First-principles data

Compound, Symmetry, Case, Method, Remark, Volume [Å³ per atom], experiment
Pb3CdSe4, I4/mmm, at 6 GPa, GGA-PBEsol, -, 24.6, -
Sr2AgCuS2F2, P-4m2, -, AM05, -, 17.4, -
MoCu₃Al₆, #156, -, GGA-PBEsol, -, 15.1, -
TaIr₃, #166, -, OFR2, -, 14.7, TaIr3 (Pm-3m): volume 14.67 Å³/atom (diffraction)
MgTi2O4, Fd-3m, +2.4% uniaxial strain along [111], r²SCAN, -, 10.9, -
C6N4, P21/c, -, SevenNet-l3i5+D3(BJ) (machine-learned potential), -, 15.5, -
TlLuTe₂, #194, -, HSE, -, 34.0, -
Zr₆CrSb₂, #189, -0.5% strain applied along the [11̄00] axis, HSE, -, 21.3, -
CoRh₂S₄, #227, -, PET-OMat-S (machine-learned potential), -, 16.1, -
Zn₄TeSSe₂, #8, -, GGA-PBEsol, -, 22.8, -
tin disulfide, #166, -2.4% strain applied along the [11̄00] axis, r2SCAN+D3(BJ), -, 22.9, -
C₂₀H₁₇ClN₂O₄, #1, at a pressure of 4 GPa, rVV10, -, 8.3, "C20H17ClN2O4 (P1) at ambient pressure: volume 10.29 Å³/atom (296 K, diffraction)"
CrCoPt₂, #123, "(001) biaxial strain, ε = +3%", MACE-MPA-0 (machine-learned potential), -, 14.3, unstrained CrCoPt2 (P4/mmm): volume 13.66 Å³/atom (diffraction)
SrAs₂Se₃S, #1, "ordering with P1 symmetry, 41% of pairs unlike", PET-MAD-S 1.6 (machine-learned potential), -, 29.2, -
BaMnAs₂, #139, at a pressure of 1.5 GPa, GGA-PBEsol, -, 22.7, -
FeGa2Al6, P-62m, spins up-up-down, GGA-PBEsol, -, 15.4, -
Pd₃Nb₂S₈, #164, -, SCAN+rVV10, -, 24.0, -
CaCo₃CuB, #191, "(0001) biaxial strain, ε = -0.75%", GGA-PBEsol, -, 12.1, -
Zr₂B₃, #63, -, PET-MAD-S 1.6 (machine-learned potential), -, 11.6, -
Ru3CuCo3, R3m, -, GGA-PBEsol, -, 11.9, -
InB₃P₃As, #8, -, r²SCAN, -, 15.4, -
Mo₂PtS₆, #164, -, r2SCAN+rVV10, -, 18.5, -
Ca3BeGe6, Pm, -, HISS, -, 22.5, -
Sr₂Pt₃Ag₄, #69, -, GGA-PBEsol, -, 19.7, -
TaVSe₅, #2, -, PET-OMAD-S (machine-learned potential), -, 20.8, -
Ta₆NiAs₂, #189, -, HSE, -, 16.3, -
Ba₂MgBi₂, #36, -1.6% strain applied along the [010] axis, GGA-PBEsol, -, 38.7, -
V₂WSiGe₅, #1, -3.6% strain applied along the [010] axis, PET-MAD-S 1.6 (machine-learned potential), -, 13.9, -
SnSeO, #144, "(0001) biaxial strain, ε = +0.5%", MACE-MPA-0+D3(BJ) (machine-learned potential), -, 24.7, -
Ga₂Al₄As₃N₃, #156, -, r²SCAN, -, 16.1, -
Mg₂Ni₂Al, #71, -, EAM (force field), doubtful: it relaxed to a cell whose proportions differ from the given one's by over 8%, 17.7, -
Co₃PdTe₈, #12, +1.6% strain applied along the [010] axis, PET-OMat-S (machine-learned potential), -, 23.9, -